{"formula": "V5S8", "sg": "C2/m", "case": "Ni on the S site (Ni_{S}) (site 2 of 3), 1 of 16 replaced", "xc": "r2SCAN meta-GGA", "remark": "doubtful", "lattice constant a [Å]": 11.52, "lattice constant b [Å]": 6.710, "lattice constant c [Å]": 8.118, "mean distance from the doped site to its 3 nearest neighbours [Å]": 2.403, "change in volume per atom [%]": 1.398}
{"formula": "Ga3Al4As7", "sg": "Imm2", "xc": "r2SCAN meta-GGA", "lattice constant a [Å]": 4.015, "lattice constant b [Å]": 28.08, "lattice constant c [Å]": 5.670}
{"formula": "MgPd6Ag5", "sg": "C2/m", "xc": "r2SCAN meta-GGA", "lattice constant a [Å]": 4.054, "lattice constant b [Å]": 12.21, "lattice constant c [Å]": 7.729}
{"formula": "Pt2SSe2Te", "sg": "P21", "case": "P on the Se site (P_{Se}) (next to 2 Pt and 1 Te), 12.5% P substitution", "xc": "r2SCAN+rVV10", "lattice constant a [Å]": 5.705, "lattice constant b [Å]": 8.471, "lattice constant c [Å]": 5.869, "mean distance from the doped site to its 3 nearest neighbours [Å]": 2.349, "change in volume per atom [%]": -2.189}
{"formula": "Ti2Ge", "sg": "P4/nmm", "xc": "r2SCAN meta-GGA", "lattice constant a [Å]": 3.697, "lattice constant c [Å]": 7.128}
{"formula": "SrZnSbF", "sg": "P4/nmm", "xc": "r2SCAN meta-GGA", "lattice constant a [Å]": 4.298, "lattice constant c [Å]": 9.459}
{"formula": "In3NP2", "sg": "Imm2", "case": "S on the P site (S_{P}), 1 of 10 replaced", "xc": "r2SCAN meta-GGA", "lattice constant a [Å]": 3.966, "lattice constant b [Å]": 11.94, "lattice constant c [Å]": 5.581, "mean distance from the doped site to its 4 nearest neighbours [Å]": 2.625, "change in volume per atom [%]": 0.615}
{"formula": "MgRuAs", "sg": "Pnma", "xc": "r2SCAN meta-GGA", "lattice constant a [Å]": 6.637, "lattice constant b [Å]": 4.059, "lattice constant c [Å]": 7.174}
{"formula": "CdZn6Te7", "sg": "R3m", "case": "Cl on the Te site (Cl_{Te}) (site 6 of 7), 4.76% Cl substitution", "xc": "r2SCAN meta-GGA", "lattice constant a [Å]": 4.366, "lattice constant c [Å]": 75.01, "mean distance from the doped site to its 4 nearest neighbours [Å]": 2.708, "change in volume per atom [%]": 0.041}
{"formula": "ferroelectric orthorhombic ZrO2", "xc": "HSE06 hybrid DFT", "lattice constant a [Å]": 5.268, "lattice constant b [Å]": 5.058, "lattice constant c [Å]": 5.083, "expt.": "a = 5.26, b = 5.068, c = 5.077 Å (diffraction, on the paper's own axes)"}
{"formula": "La2Pt6Pd2P", "sg": "Cm", "xc": "r2SCAN meta-GGA", "lattice constant a [Å]": 5.410, "lattice constant b [Å]": 17.63, "lattice constant c [Å]": 4.297}
{"formula": "NbAl", "sg": "P4/nmm", "xc": "r2SCAN meta-GGA", "lattice constant a [Å]": 3.436, "lattice constant c [Å]": 5.859, "density [g/cm³]": 5.756, "mean distance to the nearest neighbour [Å]": 2.778, "mean distance from Nb to its 14 nearest neighbours [Å]": 3.014}
{"formula": "CaCl2-type PtO2", "case": "Ge on the Pt site (Ge_{Pt}), 1 of 8 replaced", "xc": "r2SCAN meta-GGA", "lattice constant a [Å]": 4.542, "lattice constant b [Å]": 4.475, "lattice constant c [Å]": 3.117, "mean distance from the doped site to its 6 nearest neighbours [Å]": 1.916, "change in volume per atom [%]": -1.452}
{"formula": "6H-ZnS", "sg": "P63mc", "case": "Zr on the Zn site (Zr_{Zn}) (site 3 of 3), 1 of 18 replaced", "xc": "r2SCAN meta-GGA", "lattice constant a [Å]": 3.830, "lattice constant c [Å]": 18.82, "mean distance from the doped site to its 4 nearest neighbours [Å]": 2.523, "change in volume per atom [%]": 2.041}
{"formula": "IrNiSi", "sg": "F-43m", "case": "Ga on the Si site (Ga_{Si}), 1 of 8 replaced", "xc": "r2SCAN meta-GGA", "lattice constant a [Å]": 5.462, "mean distance from the doped site to its 8 nearest neighbours [Å]": 2.418, "change in volume per atom [%]": 1.067}
{"formula": "In2Ga13Al9N15P9", "sg": "P31m", "case": "far pair", "xc": "r2SCAN meta-GGA", "lattice constant a [Å]": 5.936, "lattice constant c [Å]": 22.77, "shortest distance between the two In atoms [Å]": 4.867}
{"formula": "Zr6C5O", "sg": "C2/m", "xc": "r2SCAN meta-GGA", "lattice constant a [Å]": 5.750, "lattice constant b [Å]": 9.957, "lattice constant c [Å]": 5.749, "density [g/cm³]": 6.675, "mean distance to the nearest neighbour [Å]": 2.311, "β of the conventional cell [°]": 109.6}
{"formula": "La2W2O9", "sg": "P-1", "case": "K on the W site (K_{W}) (5-fold site), 1 of 4 replaced", "xc": "r2SCAN meta-GGA", "lattice constant a [Å]": 7.337, "lattice constant b [Å]": 7.541, "lattice constant c [Å]": 7.287, "mean distance from the doped site to its 5 nearest neighbours [Å]": 2.551, "change in volume per atom [%]": 5.763}
{"formula": "Lu2BiO2", "sg": "I4/mmm", "xc": "r2SCAN meta-GGA", "lattice constant a [Å]": 3.791, "lattice constant c [Å]": 13.22, "density [g/cm³]": 10.33, "mean distance to the nearest neighbour [Å]": 2.441, "shortest distance between two atoms [Å]": 2.179, "expt.": "a = 3.806, c = 13.023 Å (ThCr2Si2 type, polycrystal, oxygen-deficient, nominal Lu2O0.7Bi2.0, powder XRD Rietveld)"}
{"formula": "Zr3C2O", "sg": "C2/m", "xc": "r2SCAN meta-GGA", "lattice constant a [Å]": 5.721, "lattice constant b [Å]": 9.912, "lattice constant c [Å]": 5.740, "density [g/cm³]": 6.790, "mean distance to the nearest neighbour [Å]": 2.299, "β of the conventional cell [°]": 109.5}
{"formula": "ordered Sr0.75Ca0.25O", "sg": "Pm-3m", "case": "F on the O site (F_{O}) (next to 6 Sr), 1 of 16 replaced", "xc": "r2SCAN meta-GGA", "lattice constant a [Å]": 5.080, "mean distance from the doped site to its 6 nearest neighbours [Å]": 2.616, "change in volume per atom [%]": -0.086}
{"formula": "Ru2Ni3Cu2", "sg": "R3m", "xc": "r2SCAN meta-GGA", "lattice constant a [Å]": 2.587, "lattice constant c [Å]": 43.15}
{"formula": "BaP2O4H4", "sg": "Ccce", "case": "F on the O site (F_{O}), 1 of 16 replaced", "xc": "r2SCAN+D3(BJ)", "lattice constant a [Å]": 6.214, "lattice constant b [Å]": 15.33, "lattice constant c [Å]": 6.162, "mean distance from the doped site to its nearest neighbour [Å]": 2.375, "change in volume per atom [%]": 1.239}
{"formula": "SnGe2C", "sg": "P-6m2", "xc": "r2SCAN meta-GGA", "lattice constant a [Å]": 3.779, "lattice constant c [Å]": 12.55}
{"formula": "BaO8Cl2", "sg": "Fddd", "xc": "HSE06 hybrid DFT", "lattice constant a [Å]": 7.357, "lattice constant b [Å]": 11.75, "lattice constant c [Å]": 14.57, "expt.": "a = 7.286, b = 11.688, c = 14.304 Å (298 K, diffraction, on the paper's own axes)"}
{"formula": "HfS2Cl2", "sg": "C2/m", "xc": "r2SCAN+D3(BJ)", "lattice constant a [Å]": 6.314, "lattice constant b [Å]": 11.76, "lattice constant c [Å]": 6.585, "density [g/cm³]": 4.575, "mean distance to the nearest neighbour [Å]": 2.335, "β of the conventional cell [°]": 111.4}
{"formula": "SrPt2CuGa", "sg": "I-4m2", "case": "Cd on the Cu site (Cd_{Cu}), 1 of 5 replaced", "xc": "r2SCAN meta-GGA", "lattice constant a [Å]": 4.244, "lattice constant c [Å]": 10.97, "mean distance from the doped site to its 4 nearest neighbours [Å]": 2.662, "change in volume per atom [%]": 1.985}
{"formula": "Al2BAs3", "sg": "Imm2", "case": "Se on the As site (Se_{As}) (next to 2 Al and 2 B), 1 of 27 replaced", "xc": "r2SCAN meta-GGA", "lattice constant a [Å]": 3.824, "lattice constant b [Å]": 11.41, "lattice constant c [Å]": 5.433, "mean distance from the doped site to its 4 nearest neighbours [Å]": 2.553, "change in volume per atom [%]": 0.695}
{"formula": "Ga5AlN2As4", "sg": "Cm", "case": "C on the N site (C_{N}) (site 1 of 2), 1 of 6 replaced", "xc": "r2SCAN meta-GGA", "lattice constant a [Å]": 16.20, "lattice constant b [Å]": 3.683, "lattice constant c [Å]": 7.575, "mean distance from the doped site to its 4 nearest neighbours [Å]": 2.027, "change in volume per atom [%]": -0.004}
{"formula": "AuCu", "sg": "Pm-3m", "case": "Pt substituting for Au, 1 in 16", "xc": "r2SCAN meta-GGA", "lattice constant a [Å]": 3.068, "mean distance from the doped site to its 8 nearest neighbours [Å]": 2.636, "change in volume per atom [%]": -0.502}
{"formula": "WMoAl2N4", "sg": "P3m1", "case": "P on the N site (P_{N}) (next to 4 Al), 1 of 16 replaced", "xc": "r2SCAN meta-GGA", "lattice constant a [Å]": 3.070, "lattice constant c [Å]": 11.38, "mean distance from the doped site to its 4 nearest neighbours [Å]": 2.174, "change in volume per atom [%]": 4.362}
{"formula": "TaW2MoS8", "sg": "Cm", "case": "P substituting for S (site 1 of 8), 1 in 32", "xc": "r2SCAN+D3(BJ)", "lattice constant a [Å]": 25.00, "lattice constant b [Å]": 3.218, "lattice constant c [Å]": 5.574, "mean distance from the doped site to its 3 nearest neighbours [Å]": 2.423, "change in volume per atom [%]": -0.264}